At the r²SCAN+rVV10 level, Al5BeC2N3 (R3m, #160) shows an energy of formation of -0.98 eV per atom.
According to r²SCAN+rVV10, from the optical spectrum, Nb3Hg4Sr2O10 (Cmmm, #65) has a plasma energy of the free electrons of 2.70 eV.
Experiment gives Cd2Nb2O7 (Fd-3m) a volume of 12.67 Å³/atom (diffraction). According to HSE06, Cd2Nb2O7 (Fd-3m) has a volume of 12.7 Å³ per atom.
At the HSE06 level, NbCuAgCsTe4 (Ama2, #40) shows a theoretical least direct gap of 1.68 eV and a theoretical band gap with spin-orbit coupling of 1.63 eV.
At the Meep, on r²SCAN+D4 level, Hf4AsN4Br2 (R-3m, #166) (gap: HSE06, wavelength: 248, period: 100, width: 27, height: 150) shows a wire-grid extinction ratio at 248 nm of 52.4 dB and a wire-grid transmittance at 248 nm of 49 %.
According to r²SCAN, from the Fermi surface, niccolite (nickel arsenide) has a mean plasma frequency of 6.69 eV.
When TiO2 (P21/c) is measured, the density is 4.72 g/cm³ (akaogiite). When TiO2 (anatase, I41/amd) is measured, the smallest direct gap is 3.5 eV. According to HSE06+D3, baddeleyite titania has a theoretical least direct gap of 3.93 eV, a density of 4.74 g/cm³ and an energy above competing phases of 24 meV/atom.
According to r²SCAN, Ti3LiN4 (C2/m, #12) has a volume of 9.3 Å³ per atom.
At the r²SCAN level, MgCaN2 (R-3m, #166) shows a net moment of 0.00 μB per atom.
At the r²SCAN level, Sc4HfN5 (I4/m) shows a volume of 11.4 Å³ per atom.
According to r²SCAN+rVV10, the RhBiSe (001) surface (Pbca, #61) has an ionization potential of 5.27 eV.
At the PBEsol level, Ni6Si2B (P-62m, #189) shows a phonon-limited resistivity at 300 K along the best direction of 15.19 μΩ cm, a ratio of the highest to the lowest resistivity by direction of 2.08, a phonon-limited resistivity at 77 K by Ziman's formula of 3.85 μΩ cm, a rise of the phonon-limited resistivity with temperature at 300 K of 0.370 % per K, a Drude lifetime of the electrons at 300 K of 12.0 fs and a plasma energy in PBEsol of 4.19 eV.
According to r²SCAN, Li2Ba3Fe4As6 (Immm) has a bulk modulus of 53 GPa.
At the a learned potential, harmonic, on a structure that the potential relaxed and DFT didn't level, AlCaSrGeO6 (F-43m, #216) shows a lowest optical phonon at Γ (negative if imaginary) by a learned potential of 95 cm⁻¹, a highest phonon at Γ without the LO shift by a learned potential of 824 cm⁻¹, a lowest phonon among the waves that double the cell (negative if imaginary) by a learned potential of 109 cm⁻¹, a most imaginary phonon (negative, or 0 if there is none) by a learned potential of 0 cm⁻¹, a top of the phonon spectrum by a learned potential of 824 cm⁻¹ and a mean phonon frequency by a learned potential of 340 cm⁻¹.
In the lab, Ti2O3 (R-3c) shows an electronic permittivity of 31.2 (in the basal plane, IR reflectance oscillator fit). According to r²SCAN+U with independent particles and r²SCAN+U's gap, Ti2O3 (titanium sesquioxide) (Cc, #9) has a spread of the onset of absorption between polarisations of 0.11 eV, an electronic permittivity by independent particles of 7.04, an absorption coefficient at 589 nm of 38.74 per μm and a limiting solar efficiency of a film 30 nm thick of 14.3 %.
At the HSE06 level, InLuS2 (R-3m, #166) shows a theoretical least direct gap of 2.55 eV.
At the a learned potential, on a structure that the potential relaxed and DFT didn't level, Os4YCa (P6_3mc, #186) shows a volume by a learned potential, on a structure that it relaxed and DFT didn't of 17.71 Å³ per atom, a formation energy by a learned potential, on a structure that it relaxed and DFT didn't of -0.073 eV per atom and an energy above rivals by a learned potential, on a structure that it relaxed and DFT didn't of 85 meV per atom.
According to r²SCAN+rVV10, the β-selenium(IV) oxide (100) surface (Pmc2_1, #26) (remark: may be polar) has a surface energy of 1.48 J/m².
According to r²SCAN, the CoTaSb (110) surface (F-43m, #216) (without spin polarization) has a work function of 4.39 eV.
According to r²SCAN, ScInB2O6 (R-3, #148) has a density of 4.49 g/cm³, an energy above competing phases of -3 meV/atom and a cohesive energy of 6.37 eV/atom.
According to r²SCAN+rVV10, AlSbAs2 (Pnma, #62) has a net moment of 0.00 μB per atom.
According to r²SCAN+rVV10, Mo2CsO6 (R3m, #160) (remark: the magnetic order is undecided) has a largest atomic moment of 0.29 μB and a magnetisation of 0.00 T.
At the r²SCAN level, Al11Cu5Li16 (I-43m, #217) shows a volume of 14.4 Å³ per atom.
According to HSE06+MBD-FI (on r²SCAN+rVV10's structures), α-hafnium molybdate (scheme: MBD-FI, parts: layers) has an exfoliation energy in HSE06+MBD-FI of 28.8 meV/Å².
At the PBEsol level, Al4CoGe (I4/mcm, #140) shows a shear modulus of 50 GPa and a Young's modulus of 129 GPa.
At the AMSET without the carriers' screening of phonons (r²SCAN's bands fitted to HSE06's, with spin-orbit coupling) level, CuTlO (I-4m2, #119) (temperature: 600, bands: hse06, carriers: holes, doping: 19) shows a Seebeck coefficient with 10¹⁹ holes per cm³ at 600 K by AMSET of 510 μV/K, a peak power factor with holes at 600 K by AMSET of 9.4 μW/(cm K²), a peak power factor with holes at 600 K by AMSET along the best axis of 10.7 μW/(cm K²), a ratio of the best axis's peak power factor with holes at 600 K by AMSET to the worst axis's at that doping of 1.5 and a peak figure of merit with holes at 600 K for an assumed lattice of 0.39.
At the HSE06 level, Li2GeSe3 (Cmc2_1, #36) shows a theoretical band gap of 1.46 eV.
According to r²SCAN+DMFT at 600 K with a fixed double counting, paramagnetic, with an assumed rate for phonons, Co8As (I4/mmm, #139) (double counting: fixed, bands: r2scan, kelvin: 600) has a resistivity at 600 K by DMFT of 48 μΩ cm.
At the r²SCAN level, Pd2PtAl6 (P4/mmm) shows a density of 6.12 g/cm³, an energy above competing phases of 56 meV/atom, a cohesive energy of 4.65 eV/atom and a states at Fermi level of 0.39 per eV per atom.
At the r²SCAN level, Ba2PbTi4SnO12 (Pmm2) shows an electronic permittivity by r2SCAN of 5.79.
According to r²SCAN, the IrRuLa2O7 (101) surface (Imma, #74) has a surface energy of 1.04 J/m².
At the r²SCAN level, the (111) surface of ScTi2Ru3 (P4/mmm) shows a work function of 3.98 eV.